compound & space group & system & theory & remark & result & lab value \\
\hline
orthorhombic SnO2 & Pnma, orthorhombic & - & SevenNet-l3i5 (machine-learned potential) & - & volume 12 A^3/atom & SnO2 (P42/mnm): volume 11.91 Å³/atom (diffraction) \\
trigonal Li2TeI6 & P-31m, trigonal & - & r2SCAN+D3(BJ) & - & lowest zone-center optical phonon frequency (negative if imaginary) 48.31 1/cm & - \\
orthorhombic Sc3VO4Cl4 & Fmm2, orthorhombic & - & BEEF-vdW & - & max. atomic spin moment ms 1.838 μB & - \\
monoclinic MgBe3H4F4 & C2, monoclinic & - & r2SCAN+D3(BJ)-ATM & - & theoretical E_gap 6.4 eV & - \\
tetragonal CsMgAs & P4/nmm, tetragonal & - & r2SCAN & - & conduction-band effective mass 0.42 m_e & - \\
Nb5Fe & Cmmm & - & r2SCAN & without LO-TO splitting & top zone-centre optical mode 236 1/cm & - \\
orthorhombic Cs2PdSe2 & Immm, orthorhombic & - & r2SCAN+D3(BJ)-ATM & without LO-TO splitting & top zone-centre optical mode 229 1/cm & - \\
orthorhombic TiNbC2 & Pmm2, orthorhombic & - & LDA & - & volume 11 A^3/atom & - \\
Au9InSb2 & P-3m1 & - & r2SCAN+rVV10 & - & E_f 0.0 eV per atom & - \\
tetragonal Cs2AlBr5 & P4/mmm, tetragonal & - & HSE06 & - & theoretical E_gap 3.8 eV & - \\
rhombohedral GeSi6C & R3m, rhombohedral & at 10 GPa & HSE12s+SOC & - & volume 17 A^3/atom & - \\
tetragonal CsZnTlF4 & I4mm, tetragonal & - & WC & - & theoretical E_gap 4.0 eV & - \\
tetragonal Mo2Ag2Cu & I4mm, tetragonal & ε_[001] = +1.6%, uniaxial & HISS & - & volume 15 A^3/atom & - \\
TaRuCoZn & F-43m & - & r2SCAN & - & volume 14 A^3/atom & - \\
tetragonal CuAlSe2 & P42/m, tetragonal & +2.25% biaxial strain parallel to (001) & WC & without LO-TO splitting & top zone-centre optical mode 428 1/cm & - \\
15R-ZnS & - & -0.8% biaxial strain parallel to (0001) & r2SCANh & - & theoretical direct band gap 3.465 eV & unstrained ZnS (cubic, F-43m): band gap 3.8 eV (single crystal) \\
trigonal LaZrSbO6 & P312, trigonal & - & r2SCAN+D3(BJ)-ATM & - & lowest zone-center optical phonon frequency (negative if imaginary) 93.26 1/cm; average electronic part of the relative permittivity 3.892; mean long-wavelength refractive index 1.973; ne − no -0.137 & - \\
orthorhombic KAuO2 & Cmcm, orthorhombic & (001)-plane biaxial strain: +1.5%, cell clamped out of plane & optB88-vdW & - & theoretical E_gap 1.4 eV & - \\
hexagonal WVN2 & P-6, hexagonal & - & PET-MAD-S 1.6 (machine-learned potential) & - & Voigt–Reuss–Hill shear modulus 178.0 GPa; isotropic Young's modulus in the Voigt–Reuss–Hill (VRH) scheme 449.4 GPa; C11 543.2 GPa; C12 206.5 GPa; C13 160.1 GPa; C33 710.1 GPa & - \\
trigonal AgSnGaF6 & P312, trigonal & -1% biaxial strain parallel to (11-20) & r2SCAN & without LO-TO splitting & top zone-centre optical mode 514 1/cm & - \\
orthorhombic Sc2SiGe & Amm2, orthorhombic & - & PBEsol & - & density of states within about 0.2 eV of the Fermi energy 0.504 states/eV per atom; average Fermi velocity 4.410 10⁵ m/s; Voigt–Reuss–Hill shear modulus 68.65 GPa; isotropic Young's modulus in the Voigt–Reuss–Hill (VRH) scheme 168.6 GPa; ν (Hill average) 0.228; polycrystalline longitudinal sound velocity 6.673 km/s & - \\
monoclinic ZrS3 & P21/m, monoclinic & ε_[100] = +2.25%, uniaxial & r2SCAN+D3(BJ) & - & volume 21 A^3/atom & - \\
Zr3S2Se4 & P3m1 & - & rVV10 & - & C13 11.72 GPa; C33 43.57 GPa; C44 10.57 GPa; ν (Hill average) 0.242 & - \\
CuAl2-type In2Cu & I4/mcm & - & HISS & - & volume 20 A^3/atom & - \\